## GaSi2As [I-42d]
HSE06 results
theoretical electronic band gap: 1.04 eV

## Li2Pd3Au7 [Fmmm]
r²SCAN+rVV10 results
theoretical electronic band gap: 0.00 eV

## calcium gadolinium aluminum oxide [Aem2]
HSE06 results
theoretical electronic band gap: 5.09 eV
experiment: CaGdAlO4 (I4/mmm): band gap 4.5 eV (single crystal)

## cubic perovskite barium zirconium oxide
HSE06 results
theoretical electronic band gap: 4.71 eV
experiment: band gap 5.1 eV (powder, UV-vis diffuse reflectance)

## delafossite AgAlO2 [R-3m]
r2SCAN results
theoretical electronic band gap: 1.87 eV
experiment: band gap 3.2 eV (3-layer polytype, powder, diffuse reflectance)

## Mg3ZnO4 [Pmn21]
HSE06 results
theoretical electronic band gap: 4.55 eV

## GeBrF [Pnma]
HSE06 results
theoretical electronic band gap: 3.95 eV

## Al2SbAs [I-42d]
HSEsol results
theoretical electronic band gap: 1.74 eV